{"formula": "NpVB4", "sg": "Pbam", "xc": "r²SCAN", "density [g/cm³]": 9.00, "energy above competing phases [meV/atom]": -5, "cohesive energy [eV/atom]": 6.33, "states at Fermi level [per eV per atom]": 0.38}
{"formula": "Tm2PtZn3", "sg": "R-3m", "xc": "r²SCAN", "density [g/cm³]": 11.27, "energy above competing phases [meV/atom]": 102, "states at Fermi level [per eV per atom]": 0.49}
{"formula": "U2Pt2In", "sg": "P4/mbm", "xc": "r²SCAN", "net magnetic moment [μB per atom]": 0.00}
{"formula": "LuCoGeH2", "sg": "P-6m2", "xc": "r2SCAN+rVV10", "volume [Å³ per atom]": 11.0}
{"formula": "Cu2HgI4", "sg": "I-4", "experiment": "Cu2HgI4 (I-42m): band gap = 1.96 eV (film, optical measurement)", "xc": "HSE06", "calculated least direct gap [eV]": 1.71}
{"formula": "Sr2CoO2Cl2", "sg": "I4/mmm", "xc": "PBE", "volume [Å³ per atom]": 18.2}
{"formula": "V2O(PO4)2F2", "sg": "I4mm", "xc": "r2SCAN+U", "formation energy [eV per atom]": -2.44}
{"formula": "LaB3O6", "sg": "Cc", "xc": "r²SCAN", "shear modulus [GPa]": 116, "Young's modulus [GPa]": 286}
{"formula": "NiCo2S4", "sg": "Imma", "xc": "PBEsol", "density [g/cm³]": 5.22, "states at Fermi level [per eV per atom]": 0.42}
{"formula": "Na3AuNb2O4", "sg": "R-3m", "xc": "r²SCAN", "formation energy [eV per atom]": -1.99}
{"formula": "LaGdAu", "sg": "I4mm", "xc": "r²SCAN", "volume [Å³ per atom]": 28.8}
{"formula": "LuFeAl2", "sg": "Cmcm", "xc": "r²SCAN", "volume [Å³ per atom]": 17.4}